Calculated properties

compound	symmetry	system	functional	remark	result	experiment
As3 B7 In1 P5	No. 8	-	GGA-PBEsol	-	average DOS within approximately ±0.4 eV of the Fermi level 0.060 states/eV per atom	-
gallium nitride (GaN)	-	+3.6% biaxial strain in (11-20), no Poisson relaxation	GGA-PBEsol	-	lowest optical-branch frequency at the BZ center (negative for an imaginary mode) 138.2 cm⁻¹	-
Mn2 S2 Se1	-	two-dimensional structure, constrained to the Ti2S2Se lattice	GGA-PBEsol	-	vacuum work function 5.51 eV	-
Ba1 Cd1 Mo1 O8 W1	No. 82	-	GGA-PBEsol	-	formation energy -2.17 eV atom⁻¹	-
intermetallic GaAl2	No. 139	at 2.5 GPa	GGA-PBEsol	-	unit-cell edge length a 2.860 angstrom; mass per unit volume 4.292 g cm⁻³; average nearest-neighbor distance 2.803 angstrom; shortest Ga–neighbor distance in the first coordination shell 2.816 angstrom; largest Ga–ligand distance in the first coordination shell 2.860 angstrom; change in cell volume -3.111 %	-
LuAuAl	F-43m	-	GGA-PBEsol	-	formation energy -0.60 eV atom⁻¹	-
Ni4SeTe3	P-3m1	P-3m1 order with 25% unlike pairs	MACE-MPA-0 (machine-learned potential)	-	energy relative to the ordered P-6m2 structure 6.681 meV/atom	-
ZnSiP2	P3m1	-	GGA-PBEsol	-	cell volume per atom 19.2 Å³/atom	-
SrIn2S4	Cccm	-	PET-OMat-S (machine-learned potential)	-	cell volume per atom 26.9 Å³/atom	SrIn2S4 (Fddd): volume = 25.66 Å³/atom (diffraction)
L10 FePd	-	spin-restricted	GGA-PBEsol	doubtful	energy relative to the ferromagnetically initialized state 723.2 meV per Fe atom	-
LiPt3B	P6/mmm	-	r²SCAN	-	average DOS within approximately ±0.2 eV of the Fermi level 0.290 states/eV per atom	-
Ge2Ga2Se5	P-3m1	-	rev-vdW-DF2	-	mass per unit volume 5.641 g cm⁻³; average nearest-neighbor distance 2.655 angstrom; unit-cell edge length a 3.835 angstrom; lattice parameter c 15.71 angstrom; mean distance between the Se site and its first-shell neighbors 2.729 angstrom	-
gallium tantalum oxide (GaTaO4)	No. 36	biaxial ε_∥ = +2%, (010) plane	GGA-PBE	-	cell volume per atom 13.2 Å³/atom	-
lead titanium zirconium oxide (Pb2TiZrO6)	No. 123	-	r²SCAN	-	hole conductivity effective mass (directional harmonic mean) 0.474 m_e	-
Li2Cr3TeO8	R-3m	-	GGA-PBEsol	-	largest atomic spin magnetic moment 2.670 μ_B	-
YInN2	P4/mmm	-	PET-OMAD-S (machine-learned potential)	-	B_0 162 GPa	-
bismuth telluride (Bi2Te3)	-	two-dimensional structure	revPBE	-	electron affinity 4.47 eV	-
GeSiN2O	Cc	-	HSEsol	-	calculated direct gap E_g,dir 5.211 eV	-
calcium titanium chromium oxide (Ca2TiCrO6)	No. 123	-	PBE+U	-	average DOS within approximately ±0.2 eV of the Fermi level 0.167 states/eV per atom; spin polarisation near the Fermi level 9.80 %; largest atomic spin magnetic moment 2.160 μ_B	-
La3LuO6	R-3	-	GGA-PBE	-	formation energy -3.53 eV atom⁻¹	-
Ba4 Se3 Te1	No. 221	-	DFT-LDA	-	lowest optical-branch frequency at the BZ center (negative for an imaginary mode) 44.05 cm⁻¹	-
TiNb2TaC4	P2/m	-	PET-MAD-S 1.6 (machine-learned potential)	without LO-TO splitting	highest-frequency Γ mode without LO–TO splitting 655 cm⁻¹	-
beryllium selenide (BeSe)	No. 136	-	GW (G₀W₀@PBE)	-	calculated direct gap E_g,dir 4.603 eV	BeSe (zincblende, F-43m): smallest direct gap = 5.5 eV (direct gap at zone centre)
potassium scandium titanium oxide (KScTi2O6)	No. 123	-	SevenNet-l3i5 (machine-learned potential)	-	formation energy -2.78 eV atom⁻¹	-
titanium zirconium sulfide (TiZr2S6)	-	two-dimensional structure, uniaxial strain of +2.4% in the sheet plane, transverse to the shortest primitive vector, no Poisson relaxation	PET-OMAD-S (machine-learned potential)	-	strain energy E_s 4.563 meV/atom; uniaxial stress (tension positive) 1.648 N/m	-
tin oxide (SnO2)	No. 70	-	HSE06@PBE	-	calculated direct gap E_g,dir 3.720 eV	SnO2 (P42/mnm): band gap = 3.6 eV (300 K, optical)
tungsten hafnium carbide (WHfC2)	No. 166	-	GGA-PBEsol	-	cell volume per atom 11.1 Å³/atom	-
BiSbS3	-	sheet	MACE-MPA-0 (machine-learned potential)	without LO-TO splitting	highest-frequency Γ mode without LO–TO splitting 302 cm⁻¹	-
C1 Hf1 N1 Ti1	No. 160	-	PET-OMAD-S (machine-learned potential)	-	formation energy -1.49 eV atom⁻¹	-
intermetallic Co7PtPd6	No. 123	-	EAM (force field)	-	B_0 196 GPa	-
Pt2GeSi	P21	on the lattice of Ni2GeSi	GGA-PBE	-	average DOS within approximately ±0.2 eV of the Fermi level 0.282 states/eV per atom	-
Ge1 Ni3 Pd1 Si1	No. 51	at 1.5 GPa	r²SCAN	-	average DOS within approximately ±0.4 eV of the Fermi level 0.527 states/eV per atom	-